Simulation summary

With MACE-MPA-0 (machine-learned potential), we obtain for Al<sub>3</sub>Zr<sub>4</sub>C<sub>6</sub> (P6<sub>3</sub>/mmc, No. 194) (+3% axial strain in the [0001] direction) a strain energy of 10.80 meV atom⁻¹ and an axial stress under uniaxial loading (tensile positive) of 9.211 GPa.
With PBE+U, we obtain for Sr4Mn9O17 (C2) a ΔH<sub>f</sub> of -2.31 eV/atom.
Calculations on MnFePtCo9 (P3m1) with PBE yield a ΔH<sub>f</sub> of 0.03 eV/atom.
Calculations on Sc<sub>3</sub>LuLa<sub>4</sub>O<sub>12</sub> (P-1, No. 2) (+1.5% shear deformation between [010] and [100]) with mBJ yield a calculated minimum direct energy gap of 4.178 eV.
Calculations on K2PtC2 (P-3m1) with PBE (remark: doubtful) yield a low-frequency dielectric constant of 13.9.
With r2SCAN, we obtain for Mg2Pb (Fm-3m) (remark: doubtful: the gap is so narrow that the bands may be crossed or inverted) a calculated band gap E<sub>g</sub> of 0.11 eV.
Calculations on Al<sub>6</sub>TaTi (C2/m, No. 12) with PET-OMAD-S (machine-learned potential) yield a ΔH<sub>f</sub> of -0.36 eV/atom.
Calculations on Au<sub>3</sub>Ge (Fm-3m, No. 225) (under 5 GPa) with r2SCAN yield an atomic volume of 17.2 Å³ per atom.
Calculations on MoO<sub>3</sub> (Ama2, No. 40) with PBE+D3(BJ) yield a mass density of 3.877 g/cm3, an average nearest-neighbour interatomic distance of 1.744 angstrom, a b-axis length of 9.280 angstrom and a ⟨d<sub>NN</sub>⟩ (Mo site, 4-fold coordination) of 1.790 angstrom. Experimentally, MoO3 (Pnma) has a density of 4.7 g/cm³ (given as relative density).
With PBE, we obtain for ZnMgO<sub>2</sub> (P3m1, No. 156) (-1.5% axial strain in the [11-20] direction) a hole eff. mass (directional harmonic avg.) of 0.885 m_e, a strain energy of 1.133 meV atom⁻¹ and an axial stress under uniaxial loading (tensile positive) of -1.886 GPa.
Calculations on Fe4CoNi (Amm2) (+1.5% shear strain between [010] and [100]) with PBE yield an average nearest-neighbour interatomic distance of 2.451 angstrom, a d<sub>min</sub>(Co–first shell) of 2.447 angstrom and a longest center-to-vertex distance in the Co coordination polyhedron of 2.901 angstrom.
Calculations on La2ScTiO6 (P4/mmm) (at 6 GPa) with r2SCAN yield a DOS near E<sub>F</sub> (about ±0.2 eV) of 0.357 states/eV per atom and a spin polarization ratio near the Fermi energy of 55.56 %.
Calculations on TaFeCaPbO<sub>6</sub> (F-43m, No. 216) (under 6 GPa) with PBE (remark: doubtful) yield an atomic volume of 11.6 Å³ per atom.
Calculations on Al<sub>3</sub>NPAs (P3m1, No. 156) with r2SCAN yield an atomic volume of 17.6 Å³ per atom.
With PBE, we obtain for AlN (F-43m, No. 216) (under biaxial strain of +1.6% in the (110) plane) a strain energy of 7.295 meV atom⁻¹ and an average in-plane stress (tensile positive) of 6.856 GPa.
Calculations on RuTa<sub>4</sub>S<sub>8</sub> (P-3m1, No. 164) with PBE+D3(BJ) yield an a-axis lattice constant of 3.324 angstrom, a cell length c of 23.54 angstrom, a mass density of 7.974 g/cm3, an average nearest-neighbour interatomic distance of 2.448 angstrom, a d<sub>min</sub>(Ru–first shell) of 2.378 angstrom and a longest center-to-vertex distance in the Ru coordination polyhedron of 2.378 angstrom.
With PBEsol, we obtain for Si2CGe (Cm) (-2.4% biaxial strain in the (010) plane) an atomic volume of 14.5 Å³ per atom.
Calculations on VSi (Cmmm) with PBE yield a DOS near E<sub>F</sub> (about ±0.2 eV) of 0.700 states/eV per atom and an average band velocity magnitude at E<sub>F</sub> of 4.366 10⁵ m/s.
Calculations on a 2D sheet of Cl with rev-vdW-DF2 yield a DOS near E<sub>F</sub> (about ±0.4 eV) of 0.514 states/eV per atom.
With LDA, we obtain for Ge2Sc2Se5 (P-3m1) a hole eff. mass (directional harmonic avg.) of 0.766 m_e.
Calculations on Ni21Pb2C6 (Fm-3m) with PBE yield a ΔH<sub>f</sub> of 0.18 eV/atom.
Calculations on Al<sub>4</sub>In<sub>3</sub>P<sub>5</sub>As<sub>2</sub> (Cm, No. 8) with optB88-vdW yield a hole eff. mass (directional harmonic avg.) of 0.388 m_e.
With HSE06, we obtain for cubic perovskite PbSnO3 (Pm-3m) a calculated minimum direct energy gap of 4.465 eV. Experimentally, PbSnO3 (Fd-3m) has a band gap of 2.8 eV (powder, UV-vis diffuse reflectance).
With rev-vdW-DF2, we obtain for Si5C7 (Amm2) (at 1 GPa) a DOS near E<sub>F</sub> (about ±0.4 eV) of 0.240 states/eV per atom.